HISS predicts that a monoclinic Cd$_{2}$Zn$_{3}$S$_{5}$(100) slab (space group C2) (film thickness 17.6 Å) has an E$_{vac}$ − E$_{VBM}$ of 6.64 eV.
DFT (PBEsol) predicts that the (100) surface of Th2NBiO (space group I-4m2) (4.1 Å film) has an E$_{vac}$ − E$_{VBM}$ of 2.57 eV.
HSEsol predicts that a monoclinic Be$_{2}$HgZnS$_{4}$(010) slab (space group Cm) (film thickness 5.5 Å) has an E$_{vac}$ − E$_{VBM}$ of 6.64 eV.
hybrid DFT (HSE06) predicts that a sheet of ZnPSeS2 has an E$_{vac}$ − E$_{VBM}$ of 6.53 eV.
HISS+SOC predicts that a monoclinic AcLaS$_{4}$(010) slab (space group Cm) (film thickness 10.3 Å) has an E$_{vac}$ − E$_{VBM}$ of 5.66 eV.
hybrid DFT (HSE06) gives a trigonal Li$_{2}$SrSe$_{2}$(11$\bar{2}$0) slab (space group P$\bar{3}$m1) (film thickness 12.9 Å) an E$_{vac}$ − E$_{VBM}$ of 5.36 eV.
HISS gives a thin (010)-oriented layer of CuInS$_{2}$ (thickness ≈ 8 Å, indices referred to the ordered cell, Se substituted for the outermost S) an E$_{vac}$ − E$_{VBM}$ of 6.24 eV.
DFT (r2SCAN) predicts that the (001) surface of Cs2CaF4 (space group I4/mmm) (7.4 Å film) has an E$_{vac}$ − E$_{VBM}$ of 6.31 eV.
vdW-DF2 predicts that a sheet of SiP (space group R-3m) (1 layer) has an E$_{vac}$ − E$_{VBM}$ of 6.02 eV.
hybrid DFT (HSE06) predicts that an orthorhombic SrSnO$_{3}$(110) slab (space group Cmcm) (film thickness 9.2 Å) has an E$_{vac}$ − E$_{VBM}$ of 5.89 eV. As measured, SrSnO3 (Pnma) has an ionisation energy of 7.923 eV (film, 11 nm, in situ UPS).
r2SCAN+D4+SOC gives a hexagonal CdO(0001) slab (space group P6$_{3}$/mmc) (film thickness 9.5 Å) an E$_{vac}$ − E$_{VBM}$ of 5.39 eV.
r2SCAN+D3(BJ)-ATM gives a tetragonal Rb$_{4}$IrO$_{4}$(100) slab (space group I4/m) (film thickness 8.2 Å) (remark: not the ground state) an E$_{vac}$ − E$_{VBM}$ of 1.40 eV.
DFT (LDA) predicts that a 2D form of CoAlCl$_{6}$ has an E$_{vac}$ − E$_{VBM}$ of 7.00 eV.
DFT (r2SCAN) predicts that a 2D form of Ga$_{6}$Se$_{5}$S (remark: doubtful) has an E$_{vac}$ − E$_{VBM}$ of 6.12 eV.
HISS gives a monoclinic Cs$_{4}$RuO$_{4}$(010) slab (space group C2/m) (film thickness 6.6 Å) an E$_{vac}$ − E$_{VBM}$ of 2.31 eV.
hybrid DFT (HSE06) predicts that a trigonal Cs$_{2}$PbF$_{6}$(11$\bar{2}$0) slab (space group P$\bar{3}$m1) (film thickness 9.6 Å) has an E$_{vac}$ − E$_{VBM}$ of 9.50 eV.